Simulation summary

SrBa$_{2}$F$_{6}$ (space group P-3m1), +3.38% shear strain between [0001] and [11-20]; DFT (r2SCAN); average electron effective mass: 0.51 mₑ
NaCl-type silver chloride, +0.5% biaxial strain in the (001) plane; GFN1-xTB (tight binding); m$_{h}$* (harmonic average over directions): 0.962 mₑ; strain energy per atom: 0.370 meV per atom; mean in-plane stress σ$_{∥}$ (positive = tensile): 0.567 GPa
zinc sulfide (space group P6$_{3}$mc); Stillinger-Weber (force field); V/N: 19.8 Å^3/atom [experimental value: volume = 19.78 Å³/atom (16-layer polytype, diffraction)]
Cs$_{2}$CdSe$_{2}$O$_{6}$ (space group R-3m); DFT-PBEsol; calculated VBM–CBM gap: 3.99 eV
Cs2CuAsF6 (space group P4/mmm); DFT-PBEsol; D$_{calc}$: 4.902 g/cm^3; average distance from each atom to its closest neighbor: 2.252 Å; a-axis lattice constant: 4.212 Å; lattice constant c: 9.895 Å; average As-site bond length (6 nearest neighbors): 2.069 Å
Ti$_{3}$V$_{3}$Al$_{2}$C$_{4}$ (space group P3m1); DFT-PBEsol; average DOS within approximately ±0.4 eV of the Fermi level: 0.453 states/eV per atom
ordered Ge$_{0.125}$Si$_{0.875}$ (space group Amm2), at 1.5 GPa; HSE06@PBE; calculated E$_{g}$^dir: 1.178 eV
Cr$_{6}$Cu$_{2}$CN (space group Fm-3m), +1.2% biaxial strain in the (111) plane; DFT-PBEsol; calculated VBM–CBM gap: 0.00 eV
SnGeSSe (space group Pm); rev-vdW-DF2; ΔE$_{f}$: -0.42 eV/atom
ordered Sn$_{0.5}$Ge$_{0.5}$S (space group R-3m), on the lattice of SnGeSe2; DFT-PBE (remark: doubtful: the gap is so narrow that the bands may be crossed or inverted); calculated VBM–CBM gap: 0.13 eV
Ta$_{2}$C$_{3}$ (space group Pnma); PET-OMAD-S (machine-learned potential); frequency of the lowest Γ-point optical mode (negative values denote imaginary frequencies): 106.6 1/cm
La$_{4}$N$_{2}$O$_{3}$ (space group P-6m2), at 3 GPa; PET-OMat-S (machine-learned potential); V/N: 17.8 Å^3/atom
HfZrBr8 (space group P2); PET-MAD-S 1.6+D3(BJ) (machine-learned potential) (remark: without LO-TO splitting); highest optical phonon frequency at Γ: 278 1/cm
Li$_{2}$FeO$_{3}$ (space group C2/m), +2% biaxial strain in the (001) plane; DFT-PBEsol; V/N: 8.2 Å^3/atom
copper(II) fluoride, isolated sheet; MS2 (remark: doubtful: it includes the strain energy of another functional's geometry); ΔE$_{f}$: -1.44 eV/atom
Ba$_{2}$PbTiO$_{6}$ (space group Fm-3m); hybrid DFT (HSE06); calculated VBM–CBM gap: 3.00 eV